With PBE, we obtain for CoPdNi [P3m1] (-3% biaxial strain in the (11-20) plane) a volume of 12.2 Å³/atom.
With GFN1-xTB (tight binding), we obtain for monoclinic GeSi [P21/m] (under biaxial strain of -2% in the (001) plane) (remark: without LO-TO splitting) a highest zone-center phonon of 461 cm-1. As measured, Si0.5Ge0.5 (diamond-type random alloy, Fd-3m) has a highest zone-centre phonon of 490 cm⁻¹ (film, 300 K, Raman scattering).
With PBE, we obtain for hexagonal CaCd9Co2 [P6/mmm] a magnetic moment of 0.22 μB/atom.
With LDA, we obtain for trigonal BiClCuSb [P3m1] (remark: doubtful) a hole mass (harmonic mean over directions) of 0.192 m_e.
With TASK, we obtain for cubic O3SrTi (4.5 GPa) a calculated band gap of 2.76 eV. When O3SrTi (perovskite, Pm-3m) at ambient pressure is measured, the band gap is 3.25 eV (indirect).
Calculations on monoclinic C3Si6Sn [Cm] (sheared by +1.8% between the [100] and [010] axes) with r²SCAN yield a mean distance to the nearest neighbour of 1.936 Å, a shortest distance from C to its first shell of neighbours of 1.689 Å and a longest distance from C to its first shell of neighbours of 1.933 Å.
Calculations on cubic Laves phase CaPd2 with r²SCAN yield a density of states within about 0.2 eV of the Fermi level of 0.495 states/eV per atom and a melting point of 1505 K. Experimentally, it has a melting point of 1573 K.
Calculations on trigonal IrSe2 [P-3m1] (under biaxial strain of +2.4% in the (0001) plane) with LDA yield a density of states at the Fermi level of 0.628 states/eV per atom, a mean Fermi velocity of 4.104 10⁵ m/s, an energy relative to the unstrained cell of 14.28 meV/atom and a mean in-plane stress, positive in tension of 4.951 GPa.
Calculations on HfWN2 [P-6m2] with PBE yield a volume of 11.0 Å³/atom.
Calculations on monoclinic Cs2F4I2Pd [C2/m] (under biaxial strain of +2.4% in the (010) plane) with PBE yield a volume of 33.3 Å³/atom.
Calculations on IrNiSi2 [Pmm2] (-1% biaxial strain in the (001) plane) with PBEsol yield a longest distance from Ni to its first shell of neighbours of 2.877 Å and a strain normal to the (001) plane of 0.825 %.
Calculations on tetragonal Cs4H4NiPt [P4/mmm] with PBE yield an electron effective mass of 0.43 m_e.
With GFN1-xTB (tight binding), we obtain for SnSi4C5 [P3m1] a lowest optical phonon at the zone centre (negative if imaginary) of 87.99 cm⁻¹.
Calculations on monoclinic HfSi4Ti2Zr [Pm] with PET-OMAD-S (machine-learned potential) yield a shear modulus (Hill average) of 90.40 GPa and a Young's modulus (Hill average) of 224.0 GPa.
Calculations on In7GaAs6Sb2 [Pm] (-0.8% biaxial strain in the (100) plane) with PBEsol yield a longest distance from As to its first shell of neighbours of 2.679 Å and a strain normal to the (100) plane of 0.616 %.
Calculations on an isolated sheet of Ga2InLi3S6 with PBE yield an electron affinity of 4.43 eV.
Calculations on orthorhombic HfNiSi2 [Pmn21] (under biaxial strain of +0.5% in the (001) plane) with LDA (VWN) yield a density of states within about 0.2 eV of the Fermi level of 0.295 states/eV per atom.
With r²SCAN, we obtain for orthorhombic GeInPd2 [C222] (7.5 GPa) a longest distance from Pd to its first shell of neighbours of 2.934 Å and a change in volume of -5.898 %.
Calculations on orthorhombic NaNbO3 [Amm2] (under uniaxial strain of -3% in the [010] direction) with PET-OMat-S (machine-learned potential) yield a volume of 12.9 Å³/atom. In experiments on unstrained NaNbO3 (Pbcm), the volume is 11.89 Å³/atom (diffraction).
Calculations on orthorhombic GeO4Sn [Pmn21] (under uniaxial strain of +0.5% in the [100] direction) with MACE-MPA-0+D3(BJ) (machine-learned potential) yield an energy relative to the unstrained cell of 0.226 meV/atom and a uniaxial stress, positive in tension of 1.374 GPa.
With PBEsol, we obtain for monoclinic InN6Sc5 [Cm] a calculated band gap of 1.07 eV.
With PBE, we obtain for rhombohedral CoPdSe2 [R-3m] (under biaxial strain of -1.2% in the (0001) plane) a strain normal to the (0001) plane of 0.649 %.
With PET-OMat-S (machine-learned potential), we obtain for a sheet of Sb2Te3 (-1% biaxial strain in its plane) (remark: without LO-TO splitting) a highest zone-center phonon of 174 cm-1.
Calculations on trigonal Hf3O8Sn [P3m1] (under biaxial strain of +1.6% in the (0001) plane) with SevenNet-0 (machine-learned potential) yield a volume of 30.6 Å³/atom.
With GW (G₀W₀@PBE), we obtain for ScAl3O6 [R3] (+3.6% uniaxial strain along [0001]) a calculated band gap of 8.09 eV.
Calculations on rhombohedral CN4Nb5 [R-3m] (5 GPa) with r²SCAN yield a change in volume of -1.545 %.
With PET-OMat-S (machine-learned potential), we obtain for HfTi2O6 [C2] a volume of 21.4 Å³/atom.
Calculations on monoclinic N4O4Ta3V [Cm] (under uniaxial strain of -3% in the [010] direction) with RPBE yield an energy relative to the unstrained cell of 9.299 meV/atom and a uniaxial stress, positive in tension of -7.199 GPa.
With LDA, we obtain for rhombohedral CMgSeSi [R3m] a calculated smallest direct gap of 0.264 eV.
With PET-OMat-S+D3(BJ) (machine-learned potential), we obtain for 1T-SnSe2 [P-3m1] an elastic constant C44 of 7.66 GPa and a Poisson's ratio (Hill average) of 0.289.
With PBEsol, we obtain for wurtzite FH4N a mean electronic relative permittivity of 1.781, a long-wavelength refractive index (mean over directions) of 1.335 and a birefringence (extraordinary less ordinary index) of 0.001. In the lab, it shows a refractive index of 1.312 (solid, long-wavelength limit, n infinity).
Calculations on tetragonal HfO9Pb3Sn2 [P4/mmm] (5 GPa) with HSE06@PBE yield a calculated smallest direct gap of 3.947 eV.